Within r2SCAN+rVV10, Ti$_{4}$Ta$_{7}$C$_{7}$F$_{2}$ (space group No. 156) is found to have an ionisation energy of a free-standing layer of 4.34 eV, a vacuum level offset ΔE$_{vac}$ between the two sides of an isolated layer of 0.18 eV, a calculated band gap increase from bulk to freestanding monolayer of 0.00 eV, a net magnetic moment per unit area of a freestanding monolayer of 0 μB per nm² and an exfoliation energy of 26.1 meV/Å². Within DFT (r2SCAN), EuAuSb (space group No. 194) is found to have a volume per atom of 27 A^3/atom. Experimentally, it has a volume of 26.70 Å³/atom (diffraction). Within hybrid DFT (HSE06), anti-K2NiF4-type Ba$_{4}$As$_{2}$O is found to have a calculated band gap E$_{g}$ of 1.2 eV. Within DFT (r2SCAN), Cs$_{2}$Li$_{3}$CrTe$_{4}$ (space group No. 11) is found to have a density of 4.39 g cm⁻³, a formation energy with respect to competing phases of 49 meV per atom and a cohesive energy of 2.88 eV per atom. SiOI$_{2}$ (space group No. 36) was studied in r2SCAN+rVV10, where its formation energy per atom equals -1.3 eV per atom. CdMn2O3 (space group Cmc21) was studied in r2SCAN+U, where its volume per atom equals 14 A^3/atom. Within r2SCAN+rVV10, MnAs2Se2S2 (space group C2/c) is found to have a magnetic moment per atom of 0.0 μB per atom. Within r2SCAN+U, Li$_{3}$NiFe$_{5}$F$_{18}$ (space group No. 150) is found to have a formation energy per atom of -2.7 eV per atom. K$_{2}$CuSb (space group No. 63) was studied in HSEsol, where its calculated smallest valence-to-conduction band separation at the same k-point equals 1.93 eV, its density equals 3.44 g cm⁻³ and its formation energy with respect to competing phases equals -18 meV per atom. Mn$_{6}$Be$_{7}$ (space group No. 166) was studied in DFT-PBE, where its magnetization μ_0M (PBE) equals 0.00 T. Within HSEsol, KAuTe$_{2}$ (space group No. 127) is found to have a formation energy per atom of -0.6 eV per atom. Within DFT (r2SCAN), sanguite (potassium trichlorocuprate(II)) (space group No. 14) is found to have a density of 2.86 g cm⁻³, a formation energy with respect to competing phases of -15 meV per atom and a cohesive energy of 3.10 eV per atom. When KCuCl3 (P21/c) is measured, the density is 2.86 g/cm³ (monoclinic). LaIr$_{3}$PtBe$_{4}$ (space group No. 44) (ISPIN = 1) was studied in DFT (r2SCAN), where its formation energy per atom equals -0.6 eV per atom. Within PBEsol+U, K$_{3}$U$_{4}$O$_{12}$ (space group No. 99) is found to have a maximum IR mode intensity of 7719 km/mol per formula unit, a volume-normalised total infrared band strength of 98.59 km/mol per Å³, a fraction of the total IR intensity in the strongest line of 25 % and a maximum phonon frequency ω$_{max}$ at the Gamma point (no NAC) of 792 1/cm. Within hybrid DFT (HSE06), hessite (silver(I) telluride) is found to have a density of 8.13 g cm⁻³. In the lab, Ag2Te (P21/c) shows a density of 8.5 g/cm³ (hessite). Tl$_{2}$CrO$_{4}$ (thallous chromate) (space group No. 164) was studied in DFT-PBE, where its magnetic moment per atom equals 0.0 μB per atom. stannite-type CuZn$_{2}$InS$_{4}$ was studied in DFT (r2SCAN), where its density equals 4.46 g cm⁻³, its formation energy with respect to competing phases equals 5 meV per atom and its cohesive energy equals 3.43 eV per atom. Within hybrid DFT (HSE06), K4PdSn4 (space group C2/c) is found to have a calculated band gap E$_{g}$ of 0.9 eV. Gd$_{3}$Mg$_{2}$Au$_{5}$ (space group No. 166) was studied in DFT-PBE, where its magnetic moment per atom equals 0.0 μB per atom. Mn$_{2}$TlAsTe (space group No. 107) was studied in r2SCANh, where its maximum on-site magnetic moment equals 4.22 μB, its magnetisation μ$_{0M}$ equals 0.00 T and its magnetic energy difference ΔE = E$_{other}$ − E$_{FM}$ (lowest-energy other order) equals -303 meV per magnetic atom. TiTaN$_{2}$ (space group No. 194) was studied in DFT (r2SCAN), where its calculated band gap E$_{g}$ equals 0.0 eV. Mg$_{3}$Ag$_{4}$Zn (space group No. 139) was studied in DFT (r2SCAN), where its shear elastic modulus equals 28 GPa and its Young's modulus (Y) equals 76 GPa. Within DFT (r2SCAN), LuB$_{2}$C$_{2}$ (space group No. 55) (ISPIN = 1) is found to have a formation energy per atom of -0.5 eV per atom. MnFeCrS$_{4}$ (space group No. 74) was studied in DFT (r2SCAN), where its formation energy per atom equals -0.9 eV per atom.